DFT results

compound, space group, case, method, result, experiment
Ag2HgSnS2Se2, #42, -, r2SCAN meta-GGA, longest Hg–neighbour distance in the first coordination sphere 2.674 Å, -
Ca2NiPdIn4, #38, -, MACE-MPA-0 (machine-learned potential), modulus of rigidity (Hill average) 27.18 GPa; Hill Young's modulus EH 69.40 GPa; ν_VRH 0.277; isotropic aggregate VP 3.690 km/s; S-wave velocity of the polycrystalline material 2.050 km/s; Debye temperature from elastic wave velocities 240.4 K, -
MoN, P63/mmc, -, HSE06 hybrid DFT, mean atomic volume 9.8 A^3/atom, MoN (P63mc): volume 10.01 Å³/atom (diffraction)
BaLaZn2In2, #164, -, BLYP, density of states within about 0.4 eV of the Fermi energy 0.556 states/eV per atom; ω_max(Γ) of the simulation cell 152.7 cm-1, -
FeP2, #140, -, DFT-LDA, computed energy gap 0.00 eV, "FeP2 (C18, Pnnm): band gap 0.4 eV"
BaAgO4, #2, -, HSE06 hybrid DFT, mean atomic volume 16.0 A^3/atom, -
Ba2CaSnSe3S, #6, -, HSE06 hybrid DFT, computed energy gap 2.22 eV, -
CO2 phase I, -, at 4 GPa, HSE06+D3, computed energy gap 8.95 eV, -